First-principles data

Compound; Symmetry; Case; Functional; Remark; Result; experiment
Sc₂NiZnSi₂; Pmm2; -; HSE06; -; density of states within about 0.2 eV of the Fermi level 0.388 states/eV per atom; -
Si₃Sb₄; P6₃/m; -; HSE06; without LO-TO splitting; top optical phonon 357 cm-1; -
ZrTi₂N₃; P4/nmm; -; HISS; -; volume 10.2 Å³/atom; -
Li₂SiS₃; Cmc2₁; at 8 GPa; r2SCAN; -; "lowest optical phonon at the zone centre (negative if imaginary) 83.06 cm⁻¹; mean electronic relative permittivity 4.398; long-wavelength refractive index (mean over directions) 2.097"; -
LiNbOsSi; F-43m; -; N12; -; volume 13.5 Å³/atom; -
LiHfRhSn; F-43m; -; PBEsol; -; "Poisson's ratio (Hill average) 0.277; longitudinal speed of sound in a polycrystal 4.817 km/s; transverse speed of sound in a polycrystal 2.677 km/s; elastic Debye temperature 351.4 K"; -
InAlP₂; P3m1; -2.25% uniaxial strain along [0001], other dimensions held; GW (G0W0 from r²SCAN); -; calculated smallest direct gap 2.567 eV; In0.5Al0.5P (zincblende random alloy, F-43m): smallest direct gap = 2.6 eV (film, low-temperature optical absorption)
Cu₃YAl₂O₆; C2/m; -; HSE06; -; energy of formation -2.26 eV/atom; -
MoVIr2; P4/mmm; -; HSE06; doubtful: it includes the strain energy of another functional's geometry; energy of formation -0.46 eV/atom; -
MoRu₅Si₄; P4/mmm; -; HSE06; -; calculated band gap 0.00 eV; -
Y₄MnFeZn₂C₂; I4/mmm; -; HSEsol; -; "density of states within about 0.4 eV of the Fermi level 0.447 states/eV per atom; spin polarisation near the Fermi level 22.59 %; largest spin moment on one atom 3.591 μB"; -
Sn5SeTe4; C2/m; -; GAM; -; energy of formation -0.20 eV/atom; -
CsKLiBi; R3m; -; r²SCAN+rVV10; -; energy of formation -0.48 eV/atom; -
Mg₂ZnN₂; I4/mmm; -3.6% biaxial strain in the (100) plane, other dimensions held; r²SCAN0; -; calculated band gap 1.88 eV; -
full-Heusler Co₂FeSi; -; -1.2% uniaxial strain along [001]; MACE-MPA-0 (machine-learned potential); -; lowest optical phonon at the zone centre (negative if imaginary) 204.8 cm⁻¹; -
Sc₂GaAlN₄; P4mm; -; PBEsol; -; "elastic constant C33 403.8 GPa; elastic constant C44 181.2 GPa; Poisson's ratio (Hill average) 0.212; longitudinal speed of sound in a polycrystal 9.244 km/s; transverse speed of sound in a polycrystal 5.589 km/s; elastic Debye temperature 850.4 K"; -
SiBr4; I-42m; at 4 GPa; LDA; -; lowest optical phonon at the zone centre (negative if imaginary) 74.80 cm⁻¹; -
KTaSe₂; P-6m2; -; PBE0-1/3; -; calculated band gap 2.01 eV; -
Sr₃VBiO₈; R3m; -; r²SCAN+D3(BJ)-ATM; without LO-TO splitting; top optical phonon 851 cm-1; -
NbIrSi; F-43m; -; PBEsol; -; bulk modulus 221 GPa; -
GaAl₃N₃As; Cm; -; rVV10; -; density of states within about 0.2 eV of the Fermi level 0.085 states/eV per atom; -
Mg₅PdAl; P4/mmm; on the lattice of Mg5PdIn; r2SCAN; -; "mean distance to the nearest neighbour 2.827 Å; mean distance from the Al site to its 12 nearest neighbours 3.122 Å"; -
alpha-As2Te3; C2/m; -3% uniaxial strain along [001]; r²SCAN+D3(BJ); -; "lattice constant a 14.66 Å; lattice constant b 4.053 Å; lattice constant c 9.671 Å; density 6.181 g/cm³; mean distance to the nearest neighbour 2.710 Å; shortest distance from Te to its first shell of neighbours 2.641 Å"; "As2Te3 (C2/m): a = 14.342, b = 4.016, c = 9.89 Å (300 K, powder X-ray diffraction, on the paper's own axes); unstrained As2Te3 (monoclinic, C2/m): density = 6 g/cm³ (single crystal, 293 K)"
MgBeCd₄Se₂Te₄; C2; +2% uniaxial strain along [010]; r2SCAN; -; "lowest optical phonon at the zone centre (negative if imaginary) 35.39 cm⁻¹; mean electronic relative permittivity 6.753; long-wavelength refractive index (mean over directions) 2.599"; -
InGaP₂; P3m1; -2.25% uniaxial strain along [1-100]; r2SCAN; -; "energy relative to the unstrained cell 4.220 meV/atom; uniaxial stress, positive in tension -2.557 GPa"; -
PbSb₂Te₄; R-3m; -; LAK; doubtful: it includes the strain energy of another functional's geometry; energy of formation -0.13 eV/atom; -
Ti₅HfCN₅; P3m1; -; vdW-DF2; -; density of states within about 0.4 eV of the Fermi level 0.434 states/eV per atom; -
FeO; P4₂/mmc; on the lattice of CuO; CHGNet 0.3.0 (machine-learned potential); -; lowest optical phonon at the zone centre (negative if imaginary) 78.84 cm⁻¹; -
Co₂NiGe₂; R3m; at 8 GPa; r2SCAN; -; "lattice constant a 3.842 Å; lattice constant c 13.24 Å; density 9.472 g/cm³; mean distance to the nearest neighbour 2.331 Å; shortest distance from Co to its first shell of neighbours 2.307 Å; longest distance from Co to its first shell of neighbours 2.971 Å"; -
LiRhIn₂; Fm-3m; -; MACE-MPA-0 (machine-learned potential); without LO-TO splitting; top optical phonon 310 cm-1; -
CaTlSeBr; R3m; -; r²SCAN+rVV10; without LO-TO splitting; top optical phonon 220 cm-1; -
cubic ZrO2; Fm-3m; -; HSE06; -; calculated band gap 5.02 eV; band gap = 5.8 eV (cubic fluorite, indirect)